Calculations on KAlO2 (space group Pna21) with DFT-LDA yield an energy of formation of -2.84 eV/atom. Experimentally, KAlO2 (Pbca) has a formation enthalpy of -1141 kJ/mol (298 K).
With r2SCAN meta-GGA, we obtain for rock salt titanium(III) nitride (space group Fm-3m) an energy of formation of -1.98 eV/atom. In the lab, TiN (Fm-3m) shows a formation enthalpy of -338.1 kJ/mol (298 K).
With DFT (PBEsol), we obtain for CsY<sub>2</sub>TlSe<sub>4</sub> (space group P-6m2) an energy of formation of -1.56 eV/atom.
With OFR2, we obtain for TaVB<sub>4</sub> (space group P6/mmm) an energy of formation of -0.68 eV/atom.
With r2SCAN meta-GGA, we obtain for ordered Mg<sub>0.25</sub>Zn<sub>0.75</sub>Te<sub>0.25</sub>Se<sub>0.75</sub> (space group Pm) an energy of formation of -0.90 eV/atom.
With DFT (PBEsol), we obtain for NiCuAl2 (space group Fm-3m) an energy of formation of -0.46 eV/atom.
Calculations on BiSb<sub>3</sub>Se<sub>6</sub> (space group Cm) with DFT-LDA (remark: doubtful: it includes the strain energy of another functional's geometry) yield an energy of formation of -0.22 eV/atom.
With HSE06 hybrid DFT, we obtain for Ba<sub>2</sub>MgN<sub>6</sub>C<sub>6</sub>O<sub>6</sub> (space group R-3) an energy of formation of -1.27 eV/atom.
With DFT (PBEsol), we obtain for ordered In<sub>0.25</sub>Al<sub>0.5</sub>Ga<sub>0.25</sub>Sb (space group I-4) an energy of formation of -0.10 eV/atom.
With HSE06 hybrid DFT, we obtain for HgGa<sub>4</sub>P<sub>4</sub>S (space group R3m) an energy of formation of -0.47 eV/atom.
With BEEF-vdW, we obtain for ordered CuGe<sub>0.5</sub>Si<sub>0.5</sub>As<sub>2</sub> (space group I-42m) an energy of formation of 0.00 eV/atom.
Calculations on CdGaAsO (space group R3m) with DFT (PBEsol) yield an energy of formation of -0.70 eV/atom.
Calculations on AgZrPd<sub>2</sub> (space group P4/mmm) with r2SCAN meta-GGA (remark: doubtful: it includes the strain energy of another functional's geometry) yield an energy of formation of -0.54 eV/atom.
Calculations on Pd<sub>2</sub>AgZn<sub>6</sub> (space group P-62m) with r2SCAN meta-GGA yield an energy of formation of -0.24 eV/atom.
With MS1, we obtain for SrIr3Ga2 (space group P6/mmm) an energy of formation of -0.45 eV/atom.
With r2SCAN meta-GGA, we obtain for Zr<sub>4</sub>CuGaC<sub>2</sub> (space group P-6m2) an energy of formation of -0.67 eV/atom.
Calculations on Zr<sub>4</sub>AgZn (space group P4/mmm) with HSE06 hybrid DFT (remark: doubtful: it includes the strain energy of another functional's geometry) yield an energy of formation of -0.16 eV/atom.
With r2SCAN meta-GGA, we obtain for ordered In<sub>0.75</sub>Ga<sub>0.25</sub>As (space group Pmm2) an energy of formation of -0.39 eV/atom.
Calculations on Ga2AlPTe3 (space group Cm) with SG4 yield an energy of formation of -0.28 eV/atom.
Calculations on Sc<sub>2</sub>TeSeH<sub>2</sub> (space group P-6m2) with DFT-LDA yield an energy of formation of -1.27 eV/atom.
With optB86b-vdW, we obtain for Pb<sub>2</sub>Zn<sub>3</sub>S<sub>2</sub>Se<sub>3</sub> (space group R3m) (remark: doubtful: it includes the strain energy of another functional's geometry) an energy of formation of -0.55 eV/atom.
Calculations on Co<sub>6</sub>ZnGaSn<sub>4</sub> (space group P6/mmm) with rMS-RPBEl (remark: doubtful: it includes the strain energy of another functional's geometry) yield an energy of formation of -0.07 eV/atom.
With r2SCAN meta-GGA, we obtain for TiNbMoPt (space group F-43m) an energy of formation of -0.47 eV/atom.
Calculations on Hf<sub>2</sub>Pd<sub>3</sub>Ag (space group P4mm) with BEEF-vdW yield an energy of formation of -0.62 eV/atom.